Calculated properties

compound  symmetry  case  theory  remark  result  observed
Al4GeO8  C2/m  -  DFT-PBEsol  -  hole effective mass (harmonic mean over directions) 4.201 m0  -
Si  -  2D slab  PET-OMat-S (machine-learned potential)  -  lowest zone-center optical phonon frequency (negative if imaginary) -129.2 cm⁻¹  -
ordered K0.5Rb0.5Au  Fm-3m  (001) in-plane biaxial strain of -2.4%  MACE-MPA-0 (machine-learned potential)  -  lowest zone-center optical phonon frequency (negative if imaginary) 23.56 cm⁻¹  -
Hg6SeS2Te3  P31m  -  DFT-PBEsol  doubtful  shear modulus (VRH average) 11.89 GPa; isotropic Young's modulus in the Voigt–Reuss–Hill (VRH) scheme 32.90 GPa; elastic stiffness c11 61.99 GPa; elastic stiffness c12 42.35 GPa; elastic stiffness c13 33.38 GPa; elastic stiffness c33 81.06 GPa  -
Y3InAlN5  Cm  -  DFT-PBEsol  doubtful: it includes the strain energy of another functional's geometry  formation energy -1.25 eV/atom  -
ordered TiSi0.625Ge0.375  Pm  -  DFT-PBE  -  formation energy -0.56 eV/atom  -
rock salt CsF  -  (001) in-plane biaxial strain of +3%  MACE-MPA-0 (machine-learned potential)  -  mean atomic volume 29.4 Å³ per atom  unstrained CsF (Fm-3m): volume = 27.11 Å³/atom (diffraction)
Hf2ZrS6  C2/m  (001) in-plane biaxial strain of -4.5%  revPBE  -  calculated direct band gap 0.548 eV  -
ScAl3O6  Cm  (100) in-plane biaxial strain of +3.6%  mBJ  -  hole effective mass (harmonic mean over directions) 5.491 m0  -
Ga4Al4N7P  Cm  (010) in-plane biaxial strain of -2.4%  DFT-PBEsol  -  hole effective mass (harmonic mean over directions) 0.425 m0; elastic strain energy 14.80 meV per atom; average in-plane normal stress (+ tensile, − compressive) -8.329 GPa  -
GeSc2S2Te2  I-4m2  -  DFT-PBE  -  conduction-band effective mass 0.46 m0  -
LaAgGe2O6  P4/mmm  at a pressure of 8 GPa  DFT-r2SCAN  -  calculated band-gap energy 0.65 eV  -